DFT results

Q: What does DFT-r2SCAN give for a sheet of ZrSSe (on the lattice of TiSSe)?
A: The mean density of states in a window of roughly ±0.2 eV centred on EF is 0.225 states/eV per atom.

Task: estimate the DFT-PBEsol result for IrCo2Ga3 (space group P4/mmm) (at 9 GPa).
Answer: magnetic moment 0.1 μB per atom

Task: estimate the rigid-ion Morse (force field) result for tetragonal TiBaO₃ (space group P4mm) (remark: doubtful).
Answer: Hill-averaged shear modulus GH 87.73 GPa, E_VRH 223.1 GPa, Poisson's ratio (Hill) 0.272, longitudinal sound velocity vl (polycrystalline) 6.806 km/s, polycrystalline transverse sound velocity 3.812 km/s and Debye temperature ΘD from the average sound velocity 539.6 K
Experiment gives it a shear modulus of 67 GPa (tetragonal, 293 K, polycrystal average from single-crystal data), a Young's modulus of 110 GPa (298 K, poled ceramic), a Poisson's ratio of 0.34 (296 K), a longitudinal speed of sound of 5.5 km/s and a transverse speed of sound of 3.16 km/s (ceramic, poled, 90° cut to poling axis).

Task: estimate the r²SCAN+rVV10 result for the cadmium manganese telluride Cd₃MnTe₄ (space group Pmm2).
Answer: computed electronic band gap 1.4 eV

Task: estimate the DFT-PBE result for ordered Sn₀.₅Ge₀.₅Se₀.₅Te₀.₅ (space group R3m) (remark: doubtful: it includes the strain energy of another functional's geometry).
Answer: formation energy from the elements -0.2 eV atom⁻¹

Q: What does rev-vdW-DF2 give for N₂PCl (space group P3m1)?
A: The computed electronic band gap is 0.0 eV.

Q: What does DFT (LDA) give for the Pd-Co-Ni compound Pd₂CoNi (space group P3m1)?
A: The mean density of states in a window of roughly ±0.2 eV centred on EF is 1.271 states/eV per atom, the average electron speed at the Fermi level is 2.786 10⁵ m/s, the spin polarisation in the vicinity of the Fermi level is -66.12 % and the maximum atom-resolved spin moment is 1.880 μB.

Q: What does PET-OMat-S+D3(BJ) (machine-learned potential) give for the niobium phosphide NbP (space group I4₁md) (under uniaxial strain of -1% in the [001] direction)?
A: The volume is 16 Å³ per atom.

Task: estimate the DFT-PBE result for Sr2HfSnO6 (space group Fm-3m).
Answer: computed electronic band gap 3.8 eV

Q: What does DFT-PBEsol give for the potassium thallium bromide KTlBr₂ (space group P3̄m1)?
A: The formation energy from the elements is -1.4 eV atom⁻¹.

Q: What does DFT-PBE give for half-Heusler BiNiY (under biaxial strain of +3% in the (001) plane) (remark: doubtful: so small a gap may close between the k-points)?
A: The computed electronic band gap is 0.0 eV.

Q: What does DFT-r2SCAN give for FeBiLaScO₆ (space group R3) (under uniaxial strain of +1.5% in the [0001] direction) (remark: not the ground state)?
A: The maximum atom-resolved spin moment is 3.850 μB, the E_strain is 1.037 meV/atom and the longitudinal stress in uniaxial tension (+) or compression (−) is 1.722 GPa.

Task: estimate the HSE06@PBE result for the lanthanum indium sulfide LaInS₃ (space group P3m1).
Answer: computed electronic band gap 2.2 eV

Task: estimate the MACE-MPA-0 (machine-learned potential) result for the Mn-Co-Ni compound Mn₃Co₂Ni₇ (space group P2/m) (under biaxial strain of +0.8% in the (001) plane).
Answer: volume 12 Å³ per atom

Q: What does DFT-PBEsol give for Cd₃SSeTe (space group P3m1)?
A: The incompressibility is 50 GPa.

Q: What does DFT-PBE give for ordered AgIn₀.₅Ga₀.₅Te₂ (space group Ama2) (under biaxial strain of +1% in the (001) plane)?
A: The length of lattice vector a is 9.237 Å, the length of lattice vector b is 9.208 Å, the lattice parameter c is 12.74 Å, the mass per unit volume is 5.583 g/cm3, the average nearest-neighbor distance ⟨dNN⟩ is 2.732 Å and the shortest Te–X distance (X in the first shell) is 2.692 Å.

Q: What does HSE06@PBE give for a sheet of BiCl3?
A: The E_vac − E_VBM is 8.3 eV.

Task: estimate the MACE-MPA-0 (machine-learned potential) result for the lead zirconium titanium oxide Pb₃ZrTi₂O₉ (space group Cmm2).
Answer: incompressibility 68 GPa

Task: estimate the DFT-PBEsol result for RuCoGeSi (space group P4mm).
Answer: mass per unit volume 8.986 g/cm3, average nearest-neighbor distance ⟨dNN⟩ 2.463 Å, length of lattice vector a 2.917 Å, lattice parameter c 5.664 Å and average distance from the Co site to its 13 nearest neighbors 2.618 Å

Task: estimate the SevenNet-0 (machine-learned potential) result for LaInBi (space group I41md) (remark: doubtful: it relaxed to a cell whose proportions differ from the given one's by over 8%).
Answer: volume 34 Å³ per atom

Task: estimate the AM05 result for LaOH (space group Fddd) (under 9 GPa).
Answer: computed minimum direct band gap 1.955 eV

Task: estimate the DFT-PBEsol result for elpasolite BiKRb₂F₆.
Answer: volume 21 Å³ per atom
Measurements on it find a volume of 20.56 Å³/atom (diffraction).

Q: What does DFT-PBEsol give for ordered Zn₀.₂₅Hg₀.₇₅Te (space group Cm)?
A: The volume is 33 Å³ per atom.

Q: What does RPBE give for a 2D slab of ScSbSeTe₂ (uniaxially strained by +0.5% along a shortest lattice vector) (remark: doubtful: the k-points may have missed a band edge, or a crossing of bands)?
A: The E_vac − E_VBM is 5.7 eV.

Task: estimate the DFT-PBEsol result for ordered Ba₀.₅Sr₀.₅Zr₀.₅Ti₀.₅O₃ (space group Pmm2).
Answer: longest O–X distance (X = first-shell neighbor) 2.108 Å

Task: estimate the GW (G0W0 from PBE) result for B₂CS (space group P3m1).
Answer: computed minimum direct band gap 4.832 eV

Q: What does DFT-HSE06 give for Na₆PBi (space group R3̄m) ((0001) in-plane biaxial strain of +3.6%, no out-of-plane cell relaxation)?
A: The computed electronic band gap is 0.3 eV.

Q: What does rev-vdW-DF2 give for ordered WS₀.₂₅Te₁.₇₅ (space group P3m1)?
A: The mass per unit volume is 9.419 g/cm3, the average nearest-neighbor distance ⟨dNN⟩ is 2.687 Å, the length of lattice vector a is 3.486 Å, the lattice parameter c is 27.82 Å and the average distance from the W site to its 6 nearest neighbors is 2.699 Å.

Task: estimate the BLYP+D3(BJ) result for moschelite (HgI) (under uniaxial strain of +0.75% in the [100] direction).
Answer: volume 31 Å³ per atom
In the lab, unstrained HgI (I4/mmm) shows a volume of 35.39 Å³/atom (diffraction).

Q: What does DFT (LDA) give for inverse spinel SnZn₂O₄ (space group Imma)?
A: The computed minimum direct band gap is 0.955 eV.

Task: estimate the DFT-PBE result for the Ca-Sc-Sn compound CaSc₂Sn₂ (space group P4mm) (remark: doubtful: the gap is so narrow that the bands may be crossed or inverted).
Answer: computed electronic band gap 0.1 eV

Task: estimate the DFT-PBEsol result for α-CaF₂ (under biaxial strain of -1% in the (001) plane).
Answer: volume 13 Å³ per atom
As measured, unstrained CaF2 (Fm-3m) has a volume of 13.50 Å³/atom (100 K, diffraction).